{"formula": "trigonal BaSr2Sn3O9", "sg": "P-3m1", "xc": "GGA-PBE", "remark": "doubtful", "orientationally averaged electronic relative permittivity εr,∞": 4.653, "long-wavelength refractive index n∞ averaged over polarisation directions": 2.157}
{"formula": "rutile HfO2", "xc": "GGA-PBE", "orientationally averaged electronic relative permittivity εr,∞": 4.644, "long-wavelength refractive index n∞ averaged over polarisation directions": 2.155, "signed birefringence (nε − nω)": 0.136, "measured": "HfO2 (phase not stated): electronic permittivity 4 (from refractive index squared), refractive index 1.95 (infrared)"}
{"formula": "zincblende ZnSe", "sg": "F-43m", "xc": "GGA-PBEsol", "remark": "doubtful", "orientationally averaged electronic relative permittivity εr,∞": 7.458, "long-wavelength refractive index n∞ averaged over polarisation directions": 2.731, "measured": "electronic permittivity 5.7, refractive index 2.66 (zincblende, wavelength within 546-633 nm)"}
{"formula": "rutile-type ZnF2", "xc": "GGA-PBEsol", "orientationally averaged electronic relative permittivity εr,∞": 2.572, "long-wavelength refractive index n∞ averaged over polarisation directions": 1.604, "signed birefringence (nε − nω)": 0.032, "measured": "refractive index 1.497 (rutile, single crystal)"}
{"formula": "monoclinic Ti3F6Br4Cl2", "sg": "C2/m", "xc": "PBE+D3(BJ)", "remark": "doubtful", "orientationally averaged electronic relative permittivity εr,∞": 3.663}
{"formula": "trigonal K3NaTe2O8", "sg": "P-3m1", "xc": "GGA-PBEsol", "orientationally averaged electronic relative permittivity εr,∞": 2.791, "long-wavelength refractive index n∞ averaged over polarisation directions": 1.671, "signed birefringence (nε − nω)": 0.022}
{"formula": "monoclinic YScAlN3", "sg": "C2/c", "xc": "GGA-PBE", "remark": "doubtful", "orientationally averaged electronic relative permittivity εr,∞": 9.047}
{"formula": "α-Ga2O3", "sg": "R-3c", "xc": "GGA-PBE", "orientationally averaged electronic relative permittivity εr,∞": 4.487, "long-wavelength refractive index n∞ averaged over polarisation directions": 2.118, "signed birefringence (nε − nω)": -0.027, "measured": "electronic permittivity 3.69 (α, corundum); Ga2O3 (R-3c): refractive index 2.01 (film, 269 nm, at 633 nm, spectroscopic ellipsometry)"}
{"formula": "monoclinic InAl2GaP4", "sg": "Cm", "xc": "GGA-PBE", "remark": "doubtful", "orientationally averaged electronic relative permittivity εr,∞": 9.328, "long-wavelength refractive index n∞ averaged over polarisation directions": 3.054}
{"formula": "orthorhombic Pb2ZrTiO6", "sg": "Pmm2", "xc": "GGA-PBE", "orientationally averaged electronic relative permittivity εr,∞": 6.146, "long-wavelength refractive index n∞ averaged over polarisation directions": 2.479, "measured": "PbZr0.5Ti0.5O3 (alloy, P4mm): refractive index 2.54 (film, ellipsometry at 633 nm); PbZr0.5Ti0.5O3 (perovskite, P4mm): electronic permittivity 5.64 (film, spectroscopic ellipsometry)"}
{"formula": "rhombohedral GaF3", "xc": "GGA-PBE", "orientationally averaged electronic relative permittivity εr,∞": 2.304, "long-wavelength refractive index n∞ averaged over polarisation directions": 1.518, "signed birefringence (nε − nω)": 0.009, "measured": "refractive index 1.457 (at 589 nm)"}
{"formula": "monoclinic Zr3Si3N8", "sg": "Pm", "xc": "GGA-PBEsol", "orientationally averaged electronic relative permittivity εr,∞": 6.175, "long-wavelength refractive index n∞ averaged over polarisation directions": 2.485}
{"formula": "antifluorite Li2S", "sg": "Fm-3m", "xc": "GGA-PBEsol", "orientationally averaged electronic relative permittivity εr,∞": 3.947, "long-wavelength refractive index n∞ averaged over polarisation directions": 1.987, "signed birefringence (nε − nω)": 0.000}
{"formula": "orthorhombic MgZn4S3O2", "sg": "Imm2", "xc": "r²SCAN", "orientationally averaged electronic relative permittivity εr,∞": 4.924, "long-wavelength refractive index n∞ averaged over polarisation directions": 2.219}
{"formula": "tetragonal K2AlF5", "sg": "P4/mmm", "xc": "GGA-PBEsol", "orientationally averaged electronic relative permittivity εr,∞": 1.872, "long-wavelength refractive index n∞ averaged over polarisation directions": 1.368, "signed birefringence (nε − nω)": 0.025}
{"formula": "trigonal ScAlP2", "sg": "P3m1", "xc": "GGA-PBEsol", "orientationally averaged electronic relative permittivity εr,∞": 9.089, "long-wavelength refractive index n∞ averaged over polarisation directions": 3.015}
{"formula": "monoclinic ScInAl2N4", "sg": "Pm", "xc": "GGA-PBEsol", "orientationally averaged electronic relative permittivity εr,∞": 5.909}
{"formula": "rocksalt NaCl", "xc": "GGA-PBEsol", "orientationally averaged electronic relative permittivity εr,∞": 2.565, "long-wavelength refractive index n∞ averaged over polarisation directions": 1.601, "signed birefringence (nε − nω)": 0.000, "measured": "electronic permittivity 2.25 (NaCl structure, square of refractive index), refractive index 1.5 (293 K)"}
{"formula": "rhombohedral MgZnSn2O6", "sg": "R3", "xc": "GGA-PBE", "orientationally averaged electronic relative permittivity εr,∞": 4.348, "long-wavelength refractive index n∞ averaged over polarisation directions": 2.085}
{"formula": "tetragonal SrCa2AsBr3", "sg": "P4/mmm", "xc": "GGA-PBEsol", "remark": "doubtful", "orientationally averaged electronic relative permittivity εr,∞": 5.237, "long-wavelength refractive index n∞ averaged over polarisation directions": 2.288}
{"formula": "orthorhombic Ti2N2O", "sg": "Cmc21", "xc": "GGA-PBE", "orientationally averaged electronic relative permittivity εr,∞": 5.993}
{"formula": "KNaTaNbO6", "sg": "F-43m", "xc": "GGA-PBE", "orientationally averaged electronic relative permittivity εr,∞": 5.815, "long-wavelength refractive index n∞ averaged over polarisation directions": 2.411, "signed birefringence (nε − nω)": 0.000}
{"formula": "KLiTa2O6", "sg": "C2", "xc": "GGA-PBEsol", "orientationally averaged electronic relative permittivity εr,∞": 3.751, "long-wavelength refractive index n∞ averaged over polarisation directions": 1.937}
{"formula": "Ga4P3As", "sg": "Amm2", "xc": "GGA-PBEsol", "remark": "doubtful", "orientationally averaged electronic relative permittivity εr,∞": 11.32, "long-wavelength refractive index n∞ averaged over polarisation directions": 3.365}